compound; space group; case; experimental value; theory; remark; result
BiMgIrO₆; P-31c; -; -; DFT-r2SCAN; -; "V_zz at the Ir nucleus 5.07 ×10²¹ V/m²; Ir-site field-gradient asymmetry parameter 0.00; magnitude of C_Q(Ir) 100 MHz; highest-frequency Ir NQR line 50.0 MHz"
CrCoPt2; I4/mmm; -; -; r2SCAN + SOC; -; "magneto-crystalline anisotropy energy density K_MCA 4.17 MJ/m³; magnetocrystalline energy 0.72 meV per magnetic atom"
double perovskite Ba₂NiOsO₆; -; -; ordered moment = 2.13 μB (for Ni, 5 K, neutron powder diffraction in 45 kOe), ordered moment = 0.3 μB (for Os, 5 K, neutron powder diffraction in zero field); DFT-HSE06; -; "largest magnitude of the magnetisation integrated over one Ni-centred atomic sphere 1.79 μ_B; largest magnitude of the magnetisation integrated over one Os-centred atomic sphere 1.08 μ_B; largest magnitude of the magnetisation integrated over one O-centred atomic sphere 0.13 μ_B"
CsZr2(PO4)3; R-3c; -; -; DFT-r2SCAN; -; Froehlich coupling parameter of the electron polaron 5.54
Co₂Ni₉Ga; P4/mmm; -; -; r2SCAN + SOC; -; "magneto-crystalline anisotropy energy density K_MCA 0.64 MJ/m³; magnetocrystalline energy 0.051 meV per magnetic atom; μ₀H_K 1.8 T; magnetic hardness parameter κ 1.02; upper limit of the energy product 153 kJ/m³"
La3Au2N; C2/c; 197Au Mössbauer spectrum; -; DFT-r2SCAN; -; "nuclear quadrupole splitting of Au 3.14 mm/s; V_zz at the Au nucleus 29.5 ×10²¹ V/m²; Au-site field-gradient asymmetry parameter 0.14"
Y₄RhBr₅; C2/m; -; -; r2SCAN+rVV10; -; "unscreened plasma frequency 0.70 eV; rms Fermi velocity ⟨v_F²⟩^(1/2) 1.99 ×10⁵ m/s; ρλ 216 ×10⁻¹⁶ Ω m²; lowest Drude plasma frequency 0.28 eV; maximum plasma frequency 1.01 eV; product of bulk resistivity and mean free path (ρ_0λ) along the optimal axis 113 ×10⁻¹⁶ Ω m²"
CaScTiPt2; I-4m2; -; -; DFT-r2SCAN; -; "V_zz at the Pt nucleus -24.1 ×10²¹ V/m²; Pt-site field-gradient asymmetry parameter 0.45"
SrScNi₁₀; Pmmm; -; -; r2SCAN + SOC; -; "orbital magnetic moment of strontium with spins along the a axis -0.002 μ_B; orbital magnetic moment of scandium with spins along the a axis -0.006 μ_B; orbital moment μ_L of Sr for b-axis magnetisation -0.001 μ_B"
BaLa₂CoS₅; I4/mcm; -; -; DFT-r2SCAN; -; net spin moment 0.00 Bohr magnetons per atom
ordered Sn₀.₅Ge₀.₅Te; R3m; neutral germanium monovacancy (VGe), Ge-rich; -; r2SCAN+rVV10; ends as Sn on Ge's site, 4.6 Å from a vacancy of Sn; ΔM_tot 0.0 μ_B
alpha-AuSe; C2/m; -; -; r2SCAN + SOC; The undoped crystal's own electrons and holes change the coefficient by 10 μV/K or more up to 10²¹ per cm³ at 300 K, up to 10²¹ at 600 K and up to 10²¹ at 900 K, and the second set's often at heavier doping and lower temperature too. Those values, of which some even have their sign reversed, hang on the overlap, and on giving electrons and holes the same relaxation time. r2SCAN can close a real gap. HSE06 gives these bands no gap; Seebeck coefficient S of the undoped material at 300 K -4 uV/K
NiPt5Bi; P4/mmm; -; -; DFT-r2SCAN; -; "E_above_hull 71 meV/atom; DOS at the Fermi level 0.63 per eV per atom; Sommerfeld parameter γ from the bare DOS at E_F 10.43 mJ/(mol K²); heat of formation with spin-orbit effects included -0.013 eV per atom"
MgZn4Te5; P3m1; electrons; -; r2SCAN + SOC; -; "max. power factor/τ (T = 300 K) 5.9 ×10¹⁰ W/(m K² s); max. power factor/τ (T = 600 K) 29 ×10¹⁰ W/(m K² s); max. power factor/τ (T = 900 K) 66 ×10¹⁰ W/(m K² s)"
Pd₂PtAg; Cmmm; -; -; DFT-r2SCAN; -; width of the hyperbolic frequency range 0.00 eV
LiUNpSe₄; Imma; -; -; r2SCAN+rVV10; -; D(E_F) with spin-orbit interaction 0.22 per eV per atom
CaMg₂Au₂Al₂; R-3m; Au-197 Mossbauer data; -; DFT-r2SCAN; -; "nuclear quadrupole splitting of Au 1.93 mm/s; V_zz at the Au nucleus 18.2 ×10²¹ V/m²; Au-site field-gradient asymmetry parameter 0.00"
Mn3Co4Ge; I4/mmm; -; -; r2SCAN + SOC; -; "Co orbital moment for magnetization along the c axis 0.024 μ_B; orbital magnetic moment of cobalt with spins along the a axis 0.023 μ_B"
K₃P₆N₁₁; P4₁32; substitutional barium on the potassium site (BaK), site 8c at 0.75 0.75 0.75, in equilibrium with the phases into which the crystal would decompose; -; r2SCAN with HSE06 band edges; -; "formation energy at the VBM for charge state +1 -2.44 eV; formation energy at the VBM for charge state -1 5.35 eV; formation energy at the VBM for charge state -2 11.11 eV; formation energy at the VBM for charge state -3 15.72 eV"
Sr₂TiO(PO₄)₂; Cc; substitutional aluminum on the titanium site (AlTi), in the growth that favours it most; -; r2SCAN with HSE06 band edges; further charges may be stable; defect formation energy E^f for a mid-gap Fermi level 0.44 eV
K₃Sc₂NpSe₆; C2/m; -; -; r2SCAN+rVV10; -; "average atomic basin volume of potassium from Bader analysis 21.1 Å3; average atomic basin volume of scandium from Bader analysis 11.1 Å3; average atomic basin volume of neptunium from Bader analysis 21.8 Å3; average atomic basin volume of selenium from Bader analysis 36.6 Å3"
EuPuF₆; Fm-3m; -; -; DFT-HSE06; -; computed band gap 0.18 eV
RbOsV₂O₈; P-1; -; -; DFT-r2SCAN; -; net spin moment 0.00 Bohr magnetons per atom
BaVS₃; Cc; -; -; DFT-r2SCAN; -; net spin moment 0.20 Bohr magnetons per atom